lanthanum arsenate in I4₁/amd was studied in PBEsol, where its mean electronic relative permittivity equals 3.706, its long-wavelength refractive index (mean over directions) equals 1.925 and its birefringence (extraordinary less ordinary index) equals 0.106.
willemite-II Si3N4 in I-43d was studied in PBE, where its mean electronic relative permittivity equals 4.665. Experiment gives Si3N4 (amorphous) an electronic permittivity of 4.2.
Within PBE, YSc2In2N5 in Immm (+0.8% biaxial strain in the (001) plane) (remark: doubtful) is found to have a mean electronic relative permittivity of 10.32 and a long-wavelength refractive index (mean over directions) of 3.212.
Hf2 O6 Th1 in C2/c (in the unit cell of ThTi₂O₆) was studied in PBEsol, where its mean electronic relative permittivity equals 4.904 and its long-wavelength refractive index (mean over directions) equals 2.215.
rock-salt CaS in Fm-3m was studied in PBEsol, where its mean electronic relative permittivity equals 5.211, its long-wavelength refractive index (mean over directions) equals 2.283 and its birefringence (extraordinary less ordinary index) equals 0.000.
Cd1 S1 Se2 Zn2 in P3m1 was studied in PBEsol+U (remark: doubtful), where its mean electronic relative permittivity equals 6.870 and its long-wavelength refractive index (mean over directions) equals 2.621.
silver(I) chloride in P6₃mc was studied in PBE (remark: doubtful), where its mean electronic relative permittivity equals 3.746 and its long-wavelength refractive index (mean over directions) equals 1.935. Measurements on AgCl (Fm-3m) find an electronic permittivity of 4 and a refractive index of 2 (infrared).
Cs2NaYCl6 in Fm-3m was studied in PBEsol, where its mean electronic relative permittivity equals 2.853, its long-wavelength refractive index (mean over directions) equals 1.689 and its birefringence (extraordinary less ordinary index) equals 0.000.
Within PW91, ordered Sc₀.₅In₀.₅N in P4/mmm (remark: doubtful) is found to have a mean electronic relative permittivity of 11.51.
alpha-cesium chloride was studied in PBEsol, where its mean electronic relative permittivity equals 2.984. Measurements on it find an electronic permittivity of 2.6 (square of refractive index).
Within PBE+D3(BJ), rhombohedral aluminum trifluoride is found to have a mean electronic relative permittivity of 1.953, a long-wavelength refractive index (mean over directions) of 1.398 and a birefringence (extraordinary less ordinary index) of 0.004. As measured, AlF3 (R-3c) has a refractive index of 1.38 (average index).
Within r2SCAN, boron phosphide in F4̄3m (in the unit cell of BAs) is found to have a mean electronic relative permittivity of 8.953, a long-wavelength refractive index (mean over directions) of 2.992 and a birefringence (extraordinary less ordinary index) of 0.000. Measurements on unstrained BP (zinc-blende, F-43m) find an electronic permittivity of 8.2. Measurements on unstrained BP (zincblende, F-43m) find a refractive index of 3.1 (300 K).
CsPbBr2I in P4/mmm was studied in PBEsol (remark: doubtful: the k-mesh, or the interpolation on it, may be too coarse), where its mean electronic relative permittivity equals 4.550 and its long-wavelength refractive index (mean over directions) equals 2.133.
Sb4SeS5 in P21/m was studied in r2SCAN, where its mean electronic relative permittivity equals 13.38 and its long-wavelength refractive index (mean over directions) equals 3.658.
chalcopyrite copper aluminium diselenide ((001) biaxial strain, ε = +1.5%) was studied in PBEsol (remark: doubtful), where its mean electronic relative permittivity equals 8.350 and its long-wavelength refractive index (mean over directions) equals 2.890. Experiment gives unstrained CuAlSe2 (I-42d) an electronic permittivity of 6.3 (298 K, from refractive index squared). Experiment gives unstrained CuAlSe2 (chalcopyrite, I-42d) a refractive index of 2.6.
Within r2SCAN, YInN2 in P4/nmm (remark: doubtful) is found to have a mean electronic relative permittivity of 8.513.